Compound  Space group  System  Functional  Remark  Result  measured
InAl3AsBi3  Amm2  -  DFT (PBEsol)  -  bulk modulus B_0 46 GPa  -
tetragonal HfCo₂Si₂  I4/mmm, no. 139  -  HLE17  -  electronic density of states near the Fermi level (within about 0.2 eV) 0.550 states/eV per atom  -
orthorhombic RhV  Cmmm, no. 65  +4.5% equibiaxial strain in (100)  DFT (PBEsol)  without LO-TO splitting  highest Γ-point phonon frequency 307 1/cm  -
cubic BiNaRbKF₆  F4̄3m, no. 216  -  r2SCAN+D3(BJ)  doubtful: it includes the strain energy of another functional's geometry  formation energy from the elements -2.8 eV per atom  -
rhombohedral Cu₂NiCa  R3m, no. 160  -  r2SCAN meta-GGA  -  phonon-limited basal-plane resistivity at 300 K 4.808 μΩ·cm; phonon-induced electrical resistivity in the c direction at 300 K 18.41 μΩ·cm; electron-phonon interaction constant lambda 0.188; electron MFP at 300 K 19.20 nm  -
ZnTe  R3m  -  SevenNet-l3i5+D3(BJ) (machine-learned potential)  -  cell volume per atom 28 Å³ per atom  ZnTe (F-43m): volume 28.08 Å³/atom (diffraction)
MgHg2Te3  Cmc21  -  evGW@r2SCAN  -  computed band gap 1.2 eV  -
tetragonal InZnAgTa  P4mm, no. 99  -  HSE06 hybrid DFT  -  computed band gap 0.0 eV  -
monoclinic SnMg₃SrN₄  Cm, no. 8  -  r2SCAN meta-GGA  doubtful  hole effective mass (harmonic mean over directions) 1.203 m_0  -
rhombohedral Hg₂Li₂PSb  R3m, no. 160  -  DFT (PBEsol)  -  computed band gap 0.0 eV  -
Ru4Zn2GaGe  P4/mmm  -  optB88-vdW  -  computed band gap 0.0 eV  -
rhombohedral Al₈PAs₇  R3m, no. 160  -  DFT (PBEsol)  -  polarization-averaged long-wavelength refractive index 3.057  -
tetragonal ZnAu₂Cd₃  P4/mmm, no. 123  -  DFT (PBEsol)  -  lowest zone-centre optic mode frequency (negative when imaginary) 47.57 1/cm  -
rhombohedral AlGa₃N₃P  R3m, no. 160  -  HLE17  -  hole effective mass (harmonic mean over directions) 0.378 m_0  -
monoclinic SnCa₂GeSe₄  P2/m, no. 10  -1.5% equibiaxial strain in (001)  DD-PBE0  -  computed band gap 1.5 eV  -
Cu2CdSiS2Se2  Fmm2  at 1 GPa  PBEsol+D3  -  cell volume per atom 20 Å³ per atom  -
chalcopyrite CdSnAs2  I-42d  -  PET-OMat-S (machine-learned potential)  -  cell volume per atom 30 Å³ per atom  -
trigonal Hf₃SSe₄Te  P3m1, no. 156  +1% [112̄0] uniaxial strain, lateral dimensions fixed  rVV10  -  lowest zone-centre optic mode frequency (negative when imaginary) 17.34 1/cm  -
orthorhombic CuRuLa₄  Cmmm, no. 65  in the La₄RuIr lattice  mBEEF  -  computed band gap 0.0 eV  -
orthorhombic TlPS₃  Immm, no. 71  -  revPBE0  -  computed band gap 3.6 eV  -
trigonal VMoAl₂N₄  P3m1, no. 156  -  r2SCAN meta-GGA  -  computed band gap 0.0 eV  -
orthorhombic Zn₂MgSeTe₂  Imm2, no. 44  -  DFT (PBEsol)  without LO-TO splitting  highest Γ-point phonon frequency 271 1/cm  -
monoclinic W₃SiGe₅  C2, no. 5  +1.8% shear deformation between [001] and [010]  r2SCAN meta-GGA  without LO-TO splitting  highest Γ-point phonon frequency 354 1/cm  -
monoclinic MoCs₂O₂S₂  C2/c, no. 15  -3.6% biaxial (001) strain at constant perpendicular cell length  r2SCAN meta-GGA  -  lowest zone-centre optic mode frequency (negative when imaginary) 27.43 1/cm; average electronic part of the relative permittivity 3.407; polarization-averaged long-wavelength refractive index 1.846  -